Simulation summary

Within r²SCAN+rVV10, antimony pentoxide (C2/c) is found to have a calculated density of 6.73 g/cm^3, a formation energy with respect to competing phases of -137 meV atom⁻¹ and a cohesive energy of the solid of 4.33 eV/atom. As measured, it has a density of 6.7 g/cm³ and a cohesive energy of 4.2 eV per atom. La3TiO6 (P-1) was studied in r²SCAN+U, where its maximum local magnetic moment equals 0.67 Bohr magnetons, its magnetization equals 0.00 T and its lowest energy among non-FM spin configurations, referenced to FM equals -4 meV per magnetic atom. LaZnSiSb (Cmcm) was studied in r²SCAN+rVV10, where its volume per atom equals 23 Å3/atom. Ba3SiO (Pnma) was studied in DFT-HSE06, where its theoretical direct band gap equals 0.67 eV. Within DFT-r2SCAN, SnSi6 (P6_3/mmc) is found to have a calculated density of 3.28 g/cm^3, a formation energy with respect to competing phases of 211 meV atom⁻¹, a cohesive energy of the solid of 4.26 eV/atom and an electronic DOS g(EF) of 0.09 per eV per atom. Bi2AlO5 (P4/mmm) was studied in r²SCAN+rVV10, where its formation energy per atom equals -1.6 eV/atom. Within DFT-r2SCAN, manganese(II) oxide(2 1 3) surface (I-4m2) (remark: may be polar) is found to have a γ_surf of 1.2 J m⁻². Within DFT-r2SCAN, YFe (I4_1/amd) is found to have a magnetic moment of 0.0 μB/atom. Within DFT-HSE06, BiTiOsO6 (P2_1) is found to have a volume per atom of 13 Å3/atom. CuSn3As5 (Cm) was studied in r²SCAN+rVV10, where its formation energy per atom equals 0.0 eV/atom. YBe[BO3(OH)](OH) (P21) was studied in DFT-HSE06, where its theoretical electronic band gap equals 6.6 eV. Ga2AlSbTe6 (P-1) was studied in r²SCAN+rVV10, where its formation energy per atom equals -0.3 eV/atom. Ba2Y2CuPtO8 (Pnma) was studied in r²SCAN+U, where its volume per atom equals 14 Å3/atom. Experiment gives it a volume of 13.83 Å³/atom (diffraction). TeSeO6 (R-3) was studied in AFQMC on cohesion (with the RPA's size correction), where its AFQMC atomization energy per atom equals 3.22 eV/atom and its fraction of the cohesive energy due to electron correlation equals 81 %. Within DFT-r2SCAN, MgMn2Pd3 (P2/m) is found to have a formation energy per atom of -0.6 eV/atom. Within r²SCAN+U, ScTiRuO6 (Pmn2_1) is found to have a volume per atom of 11 Å3/atom.